Simulation summary

- AgCu3Pd2 (I4/mmm): DFT-HSE06 theoretical band gap 0.00 eV
- CdCu2S2Se2Si (C2): PBE0 theoretical band gap 2.56 eV
- Br3Cl3Fr2Pd2 (R-3m): PBEsol+SOC (remark: doubtful: a missing or small moment may come from starting with too little spin, or none) theoretical band gap 0.00 eV
- AsCHf2 (P63/mmc), (0001) biaxial strain, ε = +2%: HISS theoretical band gap 0.00 eV
- In2Pd3 (P-3m1): M06-SX theoretical band gap 0.00 eV
- CoGe2IrTa2 (Pmc21), (100) biaxial strain, ε = -1.2%: r2SCAN-L theoretical band gap 0.00 eV
- IrBiS (P213), -3.6% uniaxial strain along [001], other dimensions held: DFT-HSE06 theoretical band gap 1.48 eV
- ordered In0.6Al0.4P (R3m): WC theoretical band gap 1.21 eV [experiment: In0.6Al0.4P (alloy, P63mc): band gap = 2.23 eV (nanostructure, 300 K, photoluminescence)]
- Cu2GeSTe2 (Imm2), +1.5% shear deformation between [100] and [010]: DFT-HSE06 theoretical band gap 0.00 eV
- ScGaCl6 (C2): evGW@r2SCAN theoretical band gap 7.38 eV
- Br2Cl4Na2Te (I4/mmm): DFT-HSE06 theoretical band gap 2.91 eV
- C20H14S2 (P21/c), under 2 GPa pressure: GLLB-SC theoretical band gap 1.61 eV
- S5Se3TaW3 (Cm), (100) biaxial strain, ε = +2%: vdW-DF-cx theoretical band gap 0.00 eV
- C4S6 (P21/c), (010) biaxial strain, ε = -3%: HSE06+D3 theoretical band gap 2.54 eV
- Rb2GeClBr5 (I4mm): GLLB-SC theoretical band gap 2.31 eV
- Y2S2Te (I4/mmm), on the lattice of Bi2S2Te: DFT-HSE06 theoretical band gap 0.85 eV